Simulation summary

r2SCAN+rVV10 run on hydroxylated monoclinic HfO2(-111), with 2.3 terminal OH and 2.3 bridging OH per nm², reaction O-H* + SiH3(NSi2H6) → O-SiH3* + disilazane (first ligand exchange), 1.31 nm² cell (remark: not checked against measurements; a more strongly bound state lies off this path) finished: energy of adsorption before reaction, with negative values for bound states = -0.97 eV
r²SCAN run on alpha-Al2O3, chlorine-hydrogen pair (Cl_O–H_i), in its lowest form at each charge (remark: not checked against measurements) finished: V_rel (q = +2, E_F = VBM) = 16.9 Å3, Ω_rel for q = +2 with E_F at the conduction-band minimum = 32.9 Å3, dE_f/dε_∥ ((001) biaxial strain, tension positive, charge state +2, E_F = E_VBM) = -176 meV/%, rate of change of the formation energy with uniaxial-stress tensile strain along [100], q = +2, Fermi energy at the valence band edge, lowest value over orientations = -102 meV/%, max. dE_f/dε over orientations (uniaxial stress ∥ [100], tensile ε > 0, q = +2, E_F = E_VBM) = -39 meV/%
ωB97X-D3(BJ) run on gaseous acnac⁻, singlet, anion of: the neutral radical of the 4-methylamino-3-penten-2-onato ligand finished: zero-point energy = 4.091 eV
r²SCAN run on ZrO2:Mg (Pca2₁, 3.12% cation-site substitution, 1.56% of O sites vacant for charge balance), (111) film at +1% biaxial strain, one quasi-random Zr31MgO63 cell, uniform polarization reversal with the polar and spacer layers swapping roles (remark: the same calculation in r2SCAN+rVV10 missed its lab check; real films switch at far lower fields) finished: theoretical intrinsic coercivity from the steepest slope of the polarization-reversal path, forward = 8.0 MV/cm, backward-switching intrinsic E_c, from the steepest gradient of the energy–polarization path = 6.5 MV/cm
transition-state theory on ωB97M(2)//PBE0-D3(BJ) run on gas-phase reaction Co(acac)2 + HF → CoF(acac) + Hacac, acac: acetylacetonato (remark: not checked against measurements; the saddle lies below the separated products; the barrier from the reactants' complex may be much higher) finished: log10(k_obs/s⁻¹) under pseudo-first-order conditions, 100 Pa co-reactant, 200 °C = 0.5, log10(k_obs/s⁻¹) under pseudo-first-order conditions, 100 Pa co-reactant, 300 °C = 2.1, log10(k_obs/s⁻¹) under pseudo-first-order conditions, 100 Pa co-reactant, 400 °C = 2.2
optB86b-vdW run on bilayer of WSSe (Se-W-S from the bottom) on MoSSe (S-Mo-Se from the bottom) in AbA AcA stacking, sites lettered from the bottom, anions in capitals, strained to a common lattice (remark: not checked against measurements; sensitive to the choice of valence shells) finished: relative energy with respect to AbA BaB stacking = 69.38 meV per unit cell, interlayer distance between facing atomic planes = 3.771 Å
harmonic transition-state theory on optB88-vdW//rev-vdW-DF2 run on Ta(NH2)Cl4*-to-Ta(HCl)(NH)Cl3* step on an ε-TaN(10-11) slab terminated by N atoms (remark: the same calculation in rev-vdW-DF2 missed its lab check on barriers; the barrier may be far too high, as the path may not begin at the reactant's lowest pose) finished: log10 of the reverse rate constant in s⁻¹ at 300 °C = 9.6
transition-state theory on r2SCAN+rVV10 (no better than guessing on published processes) run on bare Si(100), with buckled dimers (p(2×2)) versus amorphous Si3N4 with 4.3 NH2 and 4.3 NH per nm², initial uptake of SiH3Cl with no inhibitor, precursor at 10 Pa (remark: this method missed its lab check on sticking probabilities; first steps on ideal surfaces, not a film's selectivity; one patch of a glass that a learned potential made; the slab has a lower form; this approach missed its lab check on selectivity) finished: log10[r_uptake(bare Si)/r_uptake(Si3N4)] at 400 °C = 1.8, log10[r_uptake(bare Si)/r_uptake(Si3N4)] at 500 °C = 1.6, log10[r_uptake(bare Si)/r_uptake(Si3N4)] at 600 °C = 1.1
HSE run on O-on-S substitutional defect in suspended monolayer 2H-MoS2 subjected to 2% equibiaxial tension finished: favored charge state with the Fermi energy at the gap centre = 0.00 e, one and only stable charge state = 0.00 e
r2SCAN+rVV10 run on amorphous Si3N4 with 4.3 NH2 and 4.3 NH per nm², reaction [C4H7O2]* + Ru(EtCp)2 → EtCp* + [C4H7O2]Ru(EtCp) (Ru(EtCp)2 = bis(ethylcyclopentadienyl)ruthenium) at a full inhibitor layer of butanoic acid (bound by nPrCOOH + NH2* → C4H7O2* + NH3; 4.3 per nm²), 1.16 nm² cell (remark: not checked against measurements; from a constrained structure, not a true saddle; its edge-sharing tetrahedra may be unusually reactive; one patch of a glass that a learned potential made; the slab has a lower form) finished: E_TS relative to the separated reactants = 7.53 eV, activation energy from the adsorbed state = 8.37 eV
HISS run on a-In2O3 containing one V_O, mean over sites, Fermi level at the conduction band minimum, against ½O2 (remark: a learned potential made the glass; not checked against measurements; some of its traps are shallow in r2SCAN, and may ionise in a larger cell) finished: formation energy at charge 0 = 3.73 eV
ωB97M-V//ωB97X-D3(BJ) run on gas-phase ion-pair formation e⁻ + PtMe3 → PtMe2⁺ + CH3⁻ + e⁻ (remark: not checked against measurements) finished: thermochemical threshold E_th(0 K) = 9.54 eV
r²SCAN run on zincblende AlAs [F-43m], sodium interstitial (Na_i) finished: Bader charge on Na for defect charge state q = +1 = 0.78 e
transition-state theory on r2SCAN+rVV10 run on a single Mo adatom at a close-packed step of W(110) (remark: this method missed its lab check on barriers; the slab's magnetism may be an artefact) finished: hop frequency per pathway for crossing the descending step at 25 °C = 2.5e-22 s⁻¹, hop frequency per pathway for crossing the descending step at 100 °C = 1.7e-15 s⁻¹, hop frequency per pathway for crossing the descending step at 250 °C = 1e-07 s⁻¹, hop frequency per pathway for crossing the descending step at 400 °C = 0.0022 s⁻¹
B2GP-PLYP-D3(BJ)//ωB97X-D3(BJ) run on gaseous HfF4(OH2), name: aquatetrafluorohafnium (remark: not checked against measurements) finished: vertical ionization potential = 14.24 eV, vertical electron affinity = 0.13 eV, adiabatic electron affinity (anion is a weakly bound complex of fragments) = 0.11 eV, anion vertical detachment energy (anion consists of loosely bound fragments) = 2.62 eV
HSE06+rVV10 on r2SCAN+rVV10 geometries run on single Sb atom on freestanding pristine monolayer 1H-WSe2, where it lands, in a periodic sheet of 81 atoms finished: E_HOMO − E_vac (atom side) = -5.51 eV, LUMO energy relative to the vacuum level on the atom's side = -3.50 eV
HSE06 + Boltzmann transport with a constant mean free path run on PdP3 [Im-3], r2SCAN structure (remark: the same calculation in r2SCAN missed its lab check) finished: ordinary R_H at 295 K (low-field limit, negative if electron-like) = 5.38 ×10⁻¹⁰ m³/C
r2SCAN-D4//ωB97X-D3(BJ) run on the gas-phase dissociative electron attachment e⁻ + SiCl2(OMe2) → SiCl(OMe2)⁻ (as loosely held pieces) + Cl (remark: not checked against measurements) finished: thermochemical threshold E_th(0 K) = 3.49 eV
r2SCAN-D4/SMD//B3LYP-D4 run on the aqueous cleavage of the Si-O bond of Si(OH)-O at a corner of the prism Si6O9, on the edge between its two triangles, whose other corners bear H (a cluster model of SiO2) by water, 3 further explicit waters, in pure water, associative path (remark: this method missed its lab check) finished: free energy of the pre-reaction complex with respect to the isolated reactants at 25 °C = 10.9 kJ/mol, free energy of the Si–O bond-forming transition state TS1 relative to the isolated reactants at 25 °C = 46.5 kJ/mol, free-energy difference at 25 °C (first intermediate, an adduct, minus separated reactants) = 39.7 kJ/mol, ΔG(IM2) relative to isolated reactants (adduct, T = 25 °C) = 63.4 kJ/mol, TS3 free energy relative to infinitely separated reactants (Si–O scission with 2 H transfers, T = 25 °C) = 84.1 kJ/mol, free energy of the product complex with respect to the isolated reactants at 25 °C = 4.2 kJ/mol
HSE06 on r2SCAN geometries run on amorphous InGaZnO4, H atom (of a hydroxyl; nearest O at 0.987 and 1.88 Å; its O has Zn at 2.04 Å (which has 4 O), Zn at 2.09 Å (5 O), In at 2.15 Å (6 O)) at interstitial H (charge +1; as a hydroxyl; nearest metals Zn at 2.4 Å, Zn at 2.5 Å, Zn at 2.6 Å, In at 2.7 Å and Zn at 2.9 Å) (remark: such values missed their lab check, which had only other elements; a learned potential made the glass; includes a lasting rearrangement of the glass) finished: ²H quadrupolar coupling constant (C_Q) = 0.227 MHz, electric-field-gradient (EFG) asymmetry η = 0.03
ωB97M-V//ωB97X-D3(BJ) run on gas-phase dissociation MoMeCl⁺ → MoMe⁺ + Cl (remark: not checked against measurements) finished: energy of dissociation at 0 K = 3.28 eV
r2SCAN+rVV10//rev-vdW-DF2 run on NH3* dissociation to NH2* and H* on the Rh(111) surface at a Cp precoverage of 1.9 nm⁻², 1.57 nm² cell (remark: the same calculation in rev-vdW-DF2 missed its lab check on clean surfaces' barriers; the slab's lower magnetic state isn't used; the clean surface's cell may differ in width) finished: transition-state destabilisation relative to the clean surface, both energies referenced to the gas (positive = less stable) = 0.22 eV
r2SCAN ΔSCF run on amorphous In-Ga oxide (In:Ga = 2:1), O atom (neighbours Ga at 1.91 Å (which has 4 O), In at 2.11 Å (5 O), In at 2.17 Å (6 O), Ga at 2.19 Å (5 O)), defect-free, quenched sample 1 (remark: not checked against measurements; a learned potential made the glass) finished: ΔE_B(O 1s) with respect to the pristine-film O average = 0.20 eV
transition-state theory on optB88-vdW//r2SCAN+rVV10 run on bare Ru(0001), reaction Si(nBu)(OH)3 → Si(nBu)(OH)2* + OH* (Si(nBu)(OH)3 = butyltrihydroxysilane), 1.01 nm² cell, gas at 10 Pa (remark: r2SCAN+rVV10 missed its lab check on sticking probabilities; the product can fall back, so it assumes a further step that takes 1 s) finished: base-10 logarithm of the per-site net rate in s⁻¹ at 150 °C, assuming no competing reactions = 0.6, base-10 logarithm of the per-site net rate in s⁻¹ at 250 °C, assuming no competing reactions = -1.4, base-10 logarithm of the per-site net rate in s⁻¹ at 350 °C, assuming no competing reactions = -3.8, base-10 logarithm of the per-site net rate in s⁻¹ at 450 °C, assuming no competing reactions = -5.5
RPBE//r2SCAN+rVV10 run on GaN(0001), with OH on three in four of the top Ga atoms and H2O on the rest, reaction O-H* + HfCl4 → O-HfCl3* + HCl (first ligand exchange), 1.05 nm² cell (remark: r2SCAN+rVV10 missed its lab check on barriers; other bonds change too; the polar slab has an unscreened field) finished: activation barrier relative to the adsorbed state = 0.91 eV, E_TS relative to separated reactants = 0.78 eV, reverse barrier height with respect to the products in their adsorbed state = 0.94 eV
optB88-vdW//rev-vdW-DF2 run on the reaction CO(g) → 1/2 C(s) + 1/2 CO2(g) (remark: not checked against measurements) finished: reaction energy from total electronic energies = -1.21 eV, Gibbs reaction energy at 200 °C, all gases at 1 bar each = -0.71 eV, Gibbs reaction energy at 300 °C, all gases at 1 bar each = -0.62 eV, Gibbs reaction energy at 400 °C, all gases at 1 bar each = -0.53 eV
r²SCAN run on Pd5In3 [Pbam], axes c < a < b finished: unit-cell parameter a = 5.658 Å, lattice parameter b = 11.141 Å, c-axis length = 4.247 Å [experiment: a = 5.6, b = 11.02, c = 4.239 Å (diffraction, on the paper's own axes)]
ωB97M-V//ωB97X-D3(BJ) run on gas-phase dissociation Ni(MeCp)H⁻ → Ni(MeCp)⁻ + H (remark: not checked against measurements; the double hybrid and the other functionals disagree; a ground state's spin is unsure) finished: energy of dissociation at 0 K = 3.42 eV
r2SCAN+rVV10 run on Ir(111) with adsorbed N2H4 and no other surface species or termination layer, coverage 0.98 per nm², intact (remark: this method missed its lab check) finished: binding energy to the surface (negative if bound) = -1.86 eV
r²SCAN run on substitutional Ru on Al sites at the Σ3 (112)[1-10] STGB in CsCl-structured NiAl, 4.98 solute atoms per nm² (remark: a lower, rearranged form isn't counted; the solute changed the boundary's structure) finished: shortest Ru–Al interatomic distance = 2.45 Å, shortest Ru–Ni interatomic distance = 2.47 Å, q_Bader(Ru solute) = -1.65 e, solute-induced expansion normal to the boundary (relative to the clean boundary) = -0.01 Å
ωB97M-V//ωB97X-D3(BJ) run on gaseous Ni(NH2)2, name: diamidonickel (remark: not checked against measurements) finished: vertical electron affinity = 1.11 eV
HSE06 + Boltzmann transport with a constant mean free path run on LaPdCd [P-62m], r2SCAN structure (remark: not checked against measurements) finished: relative resistivity change in a transverse magnetic field (orbital effect, averaged over three axes, B times mean free path of 100 T nm) = 3.2 %, relative resistivity change in a transverse magnetic field (orbital effect, averaged over three axes, B times mean free path of 1000 T nm) = 68 %, orbital magnetoresistance with field parallel to current (average of three axes, B times mean free path = 100 T nm) = 1.5 %, orbital magnetoresistance with field parallel to current (average of three axes, B times mean free path = 1000 T nm) = 28 %